| Formula | Symmetry | Case | Method | Result | experiment |
|---|---|---|---|---|---|
| C$_{6}$H$_{14}$N$_{4}$O$_{6}$ | P2$_{1}$/c, monoclinic | +3% equibiaxial strain in (100) | r2SCAN+D3(BJ) | average volume per atom 9 Å³ per atom | unstrained C6H14N4O6 (P21/c): volume 9.46 Å³/atom (300 K, diffraction) |
| MgTiGa$_{2}$ | P4/mmm, tetragonal | - | r2SCAN | bulk elastic modulus 94 GPa | - |